First-principles data

Compound & Space group & measured & Functional & MLIP-relaxed volume (no DFT relaxation) [Å^3/atom] & MLIP formation energy (MLIP-relaxed structure, no DFT relaxation) [eV per atom] & Machine-learned force field energy above the hull of competing phases (MLFF-optimised geometry, not optimised by DFT) [meV atom⁻¹] \\
\hline
ScV$_{2}$N & P4/nmm & - & a learned potential, on a structure that the potential relaxed and DFT didn't & 12.78 & -0.954 & 109 \\
Ni12Ge8BAs3 & Pm & - & a learned potential, on a structure that the potential relaxed and DFT didn't & 12.96 & -0.263 & 70 \\
KW$_{5}$ReNTe$_{7}$ & P1 & - & a learned potential, on a structure that the potential relaxed and DFT didn't & 24.34 & -0.128 & 142 \\
germanium (Ge) & C2/m & Ge (Fd-3m): volume = 22.64 Å³/atom (298 K, diffraction) & a learned potential, on a structure that the potential relaxed and DFT didn't & 22.73 & 0.113 & 113 \\
Be$_{2}$ZrTe$_{4}$ & R$\bar{3}$m & - & a learned potential, on a structure that the potential relaxed and DFT didn't & 25.49 & -0.620 & 129 \\
CsCo$_{2}$Al$_{9}$ & P6/mmm & - & a learned potential, on a structure that the potential relaxed and DFT didn't & 18.10 & -0.275 & 19 \\
Zr$_{5}$Ru$_{4}$ & Im$\bar{3}$m & - & a learned potential, on a structure that the potential relaxed and DFT didn't & 17.68 & -0.545 & 85 \\
K2Pt3Cu & R-3m & - & a learned potential, on a structure that the potential relaxed and DFT didn't & 18.79 & -0.028 & 96 \\
CsTa4W5GaBi4 & P4/mmm & - & a learned potential, on a structure that the potential relaxed and DFT didn't & 23.43 & 0.067 & 266 \\
Mn8Pd15Ge8P & F-43m & - & a learned potential, on a structure that the potential relaxed and DFT didn't & 14.64 & -0.424 & 98 \\
Hf$_{2}$Zr$_{2}$N$_{3}$Te & P6$_{3}$/mmc & - & a learned potential, on a structure that the potential relaxed and DFT didn't & 14.16 & -1.544 & 169 \\
Ba$_{4}$Sb$_{3}$ & I$\bar{4}$3d & - & a learned potential, on a structure that the potential relaxed and DFT didn't & 39.78 & -1.219 & 25 \\